Formula; Symmetry; Case; Functional; Remark; Result; lab value
HfTiV2O8; No. 44; -; LDA; -; cell volume per atom 10 Å3/atom; -
K2PdBr4; No. 123; on the lattice of K2PdCl4; PBEsol; doubtful; static k value 5; -
LaCrO3; No. 167; -; PBEsol; -; calculated E_gap 1.3 eV; LaCrO3 (orthorhombic, Pnma): optical gap = 3.4 eV (optical measurement)
GaInAsSb; No. 25; -; MACE-MPA-0 (machine-learned potential); -; frequency of the lowest Γ-point optical mode (negative values denote imaginary frequencies) 54.96 1/cm; -
GaAl2As3; No. 156; +2% biaxial strain in the (11-20) plane; r²SCAN; -; "a-axis lattice constant 4.063 Å; cell parameter along the c axis 20.04 Å; ρ 4.102 g cm⁻³; average nearest-neighbor distance 2.469 Å; distance from gallium to the closest atom in its first coordination shell 2.471 Å; maximum first-shell Ga–neighbour separation r_max 2.499 Å"; -
1T-HfS2; P-3m1; +2.25% shear strain between [1-100] and [0001]; LDA; -; "orientationally averaged effective hole mass (harmonic average) 0.625 mₑ; strain energy Es 0.570 meV atom⁻¹; τ 0.359 GPa"; -
MgZn3Se2Te2; No. 6; -; LDA; doubtful: it includes the strain energy of another functional's geometry; formation energy from the elements -0.6 eV per atom; -
ThO2; No. 141; -; LDA; -; cell volume per atom 19 Å3/atom; ThO2 (Fm-3m): volume = 14.63 Å³/atom (diffraction)
rhombohedral CsPbF3; -; -; PBEsol; -; "a-axis lattice constant 6.833 Å; ρ 6.036 g cm⁻³"; "a = 6.85, c = 16.12 Å (neutron powder diffraction); CsPbF3 (Pm-3m): density = 6 g/cm³"
Cu2SnS3; Cc; -2% biaxial strain in the (001) plane; r2SCAN+rVV10; doubtful: so small a gap may close between the k-points; calculated E_gap 0.0 eV; -
GeBi2STe3; -; freestanding sheet; LDA; doubtful; electron affinity χ 4.6 eV; -
TiAlN2; No. 122; on the lattice of InAlN2; PBEsol; -; "average nearest-neighbor distance 2.006 Å; mean Ti-site bond distance (CN = 4) 2.053 Å"; -
PbSnI4; -; sheet; HSE06@PBE; -; electron affinity χ 3.7 eV; -
cubic ZrN; -; +4.5% biaxial strain in the (110) plane; vdW-DF; -; frequency of the lowest Γ-point optical mode (negative values denote imaginary frequencies) 346.4 1/cm; -
TiTa2NbN4; No. 160; -; PET-MAD-S 1.6 (machine-learned potential); -; cell volume per atom 10 Å3/atom; -
Zn3STe2; No. 156; -; PBEsol; -; cell volume per atom 25 Å3/atom; -